{"compound": "CoAu3", "space_group": "P4/mmm", "method": "EAM (force field)", "remark": "not the ground state", "elastic stiffness constant C44 [GPa]": 55.73, "Poisson's ratio (Voigt–Reuss–Hill average)": 0.400, "vL (polycrystal) [km/s]": 3.595, "vt (polycrystal) [km/s]": 1.471, "elastic-constant Debye temperature TD [K]": 198.8}
{"compound": "orthorhombic AlGa2P2Sb", "space_group": "Imm2, no. 44", "method": "DFT (r2SCAN)", "cell volume per atom [A^3/atom]": 23}
{"compound": "wurtzite zinc sulfide", "system": "sheared by +1.5% between the [0001] and [11-20] axes", "method": "HSE06+BSE", "n(589 nm) with excitonic effects": 2.585, "experiment": "unstrained ZnS (sphalerite, F-43m): refractive index = 2.37 (at 589 nm)"}
{"compound": "hexagonal RuSiTi", "space_group": "P-62m, no. 189", "method": "M11-L", "density of states within about 0.2 eV of the Fermi energy [states/eV per atom]": 0.645}
{"compound": "orthorhombic GePb", "space_group": "Imm2, no. 44", "method": "DFT (PBEsol)", "cell volume per atom [A^3/atom]": 31}
{"compound": "orthorhombic Al2RhRu2Ti", "space_group": "Cmmm, no. 65", "system": "uniaxial ε_[010] = +2.4%, ε⊥ = 0", "method": "DFT (r2SCAN)", "remark": "without LO-TO splitting", "maximum zone-center phonon frequency (no LO-TO splitting) [cm⁻¹]": 328}
{"compound": "stannite-type CdCu2GeTe4", "method": "hybrid DFT (HSE06)", "computed bandgap [eV]": 0.7}
{"compound": "LaSi3Ge2", "space_group": "Imm2", "method": "hybrid DFT (HSE06)", "ΔEf [eV atom⁻¹]": -0.2}
{"compound": "tetragonal LaO2SSc", "space_group": "P4mm, no. 99", "method": "DFT (r2SCAN)", "frequency of the lowest Γ-point optical mode (negative values denote imaginary frequencies) [cm⁻¹]": 175.1, "mean electronic dielectric constant ε∞": 4.665, "lattice thermal conductivity at room temperature, averaged over x, y and z [W/(m·K)]": 16.56, "κph(300 K) perpendicular to the c axis [W/(m·K)]": 18.78, "isotopically pure lattice thermal conductivity κ_pure at room temperature, averaged over x, y and z [W/(m·K)]": 16.61, "n∞ (orientational average)": 2.160}
{"compound": "monoclinic MgSnF6 (magnesium hexafluorostannate)", "space_group": "C2/m, no. 12", "method": "SevenNet-0 (machine-learned potential)", "frequency of the lowest Γ-point optical mode (negative values denote imaginary frequencies) [cm⁻¹]": -39.51}
{"compound": "cubic Ge2Si", "space_group": "Fm-3m, no. 225", "method": "r2SCAN+rVV10", "cell volume per atom [A^3/atom]": 19}
{"compound": "tetragonal H5InK2", "space_group": "P4/mmm, no. 123", "method": "N12", "elastic-constant Debye temperature TD [K]": 268.8}
{"compound": "trigonal Ge4SiSn7", "space_group": "P3m1, no. 156", "system": "+0.8% equibiaxial strain in (0001)", "method": "v2-sregTM", "density of states within about 0.4 eV of the Fermi energy [states/eV per atom]": 0.106}
{"compound": "orthorhombic NiGe", "space_group": "Pnma", "system": "-2% uniaxial strain along [001]", "method": "hybrid DFT (HSE06)", "computed bandgap [eV]": 0.0}
{"compound": "rhombohedral graphite (carbon)", "space_group": "R-3m, no. 166", "system": "at p = 4.5 GPa", "method": "optB88-vdW", "cell volume per atom [A^3/atom]": 8, "experiment": "C (R-3m) at ambient pressure: volume = 8.74 Å³/atom (diffraction)"}
{"compound": "rhombohedral As2Rb4Zn", "space_group": "R-3m, no. 166", "method": "DFT (LDA)", "computed minimum direct band gap [eV]": 0.777}
{"compound": "hexagonal B4YZr", "space_group": "P6/mmm, no. 191", "method": "PET-OMat-S (machine-learned potential)", "remark": "without LO-TO splitting", "maximum zone-center phonon frequency (no LO-TO splitting) [cm⁻¹]": 719}
{"compound": "Mg2SnSe4", "space_group": "I-42m", "method": "DFT (r2SCAN)", "remark": "without LO-TO splitting", "maximum zone-center phonon frequency (no LO-TO splitting) [cm⁻¹]": 278}
{"compound": "tetragonal B2MgN4Si", "space_group": "I-42m, no. 121", "method": "r2SCAN+D3(BJ)-ATM", "computed bandgap [eV]": 3.5}
{"compound": "monoclinic MgPb3Sn2Te6", "space_group": "C2/m, no. 12", "method": "DFT (r2SCAN)", "remark": "doubtful", "electron effective mass m* [m₀]": 0.21}
{"compound": "tetragonal GaInP2", "space_group": "P-4m2, no. 115", "system": "superlattice, 4/4 stacking", "method": "GFN1-xTB (tight binding)", "cell volume per atom [A^3/atom]": 24}
{"compound": "monoclinic AlCl8Cu2Sc", "space_group": "C2, no. 5", "method": "PBEsol+D3(BJ)-ATM", "remark": "doubtful", "electron effective mass m* [m₀]": 5.46}
{"compound": "tetragonal AlLuOY2", "space_group": "P4/mmm, no. 123", "system": "at p = 5 GPa", "method": "MACE-MPA-0 (machine-learned potential)", "remark": "without LO-TO splitting", "maximum zone-center phonon frequency (no LO-TO splitting) [cm⁻¹]": 406}
{"compound": "Sr3TaVO8", "space_group": "R3m", "system": "on the lattice of Sr3VAsO8", "method": "r2SCAN+D3(BJ)-ATM", "remark": "without LO-TO splitting", "maximum zone-center phonon frequency (no LO-TO splitting) [cm⁻¹]": 970}
{"compound": "monoclinic Cl4Cs3Fr3H2", "space_group": "C2/m, no. 12", "method": "r2SCANh", "computed bandgap [eV]": 3.9}
{"compound": "CsAgTe", "space_group": "P-6m2", "method": "ωB97X", "computed bandgap [eV]": 5.3}
{"compound": "Cu3Zn2Al", "space_group": "Cmmm", "system": "on the lattice of Au3Zn2Al", "method": "PET-OMAD-S (machine-learned potential)", "frequency of the lowest Γ-point optical mode (negative values denote imaginary frequencies) [cm⁻¹]": -33.06}
{"compound": "orthorhombic AlAsB3Sb3", "space_group": "Pmm2, no. 25", "method": "hybrid DFT (HSE06)", "ΔEf [eV atom⁻¹]": 0.2}
{"compound": "orthorhombic Cu2S2SeSn", "space_group": "Imm2, no. 44", "method": "DFT (r2SCAN)", "ΔEf [eV atom⁻¹]": -0.4}
{"compound": "chalcopyrite zinc silicon phosphide", "method": "vdW-DF", "ΔEf [eV atom⁻¹]": -0.3, "experiment": "formation enthalpy = -123.9 kJ/mol"}
{"compound": "tetragonal AsLiSr", "space_group": "P4/nmm, no. 129", "method": "SevenNet-l3i5+D3(BJ) (machine-learned potential)", "cell volume per atom [A^3/atom]": 22, "experiment": "AsLiSr (Pnma): volume = 23.13 Å³/atom (295 K, diffraction)"}
{"compound": "orthorhombic MnO (manganese(II) oxide)", "space_group": "Cmc21, no. 36", "method": "r2SCAN+rVV10", "cell volume per atom [A^3/atom]": 13, "experiment": "MnO (Fm-3m): volume = 10.96 Å³/atom (diffraction)"}